How well do first-principles methods describe FeSi4P4 (P1)?

Direct gap
- experiment: 1.29 eV (smallest direct gap, powder, diffuse reflectance)
- calculated, DFT (r2SCAN): 1.50 eV
- calculated, hybrid DFT (HSE06): 2.10 eV
- calculated, r²SCAN+rVV10: 1.49 eV
- calculated, DFT (PBE): 1.25 eV

Band gap
- experiment: 1.18 eV (powder, diffuse reflectance)
- calculated, PBEsol+DMFT: 0.93 eV
- calculated, DFT (PBE): 0.97 eV
- calculated, DFT (LDA): 0.91 eV
- calculated, revTPSS: 1.08 eV
- calculated, HSE12: 2.04 eV
- calculated, hybrid DFT (HSE06): 1.85 eV
- calculated, WC: 0.95 eV
- calculated, MGGAC: 1.58 eV
- calculated, r²SCAN+rVV10: 1.28 eV
- calculated, TASK: 1.38 eV
- calculated, DFT (r2SCAN): 1.29 eV
- calculated, DFT (PBEsol): 0.94 eV
- calculated, DD-r²SCANH: 1.75 eV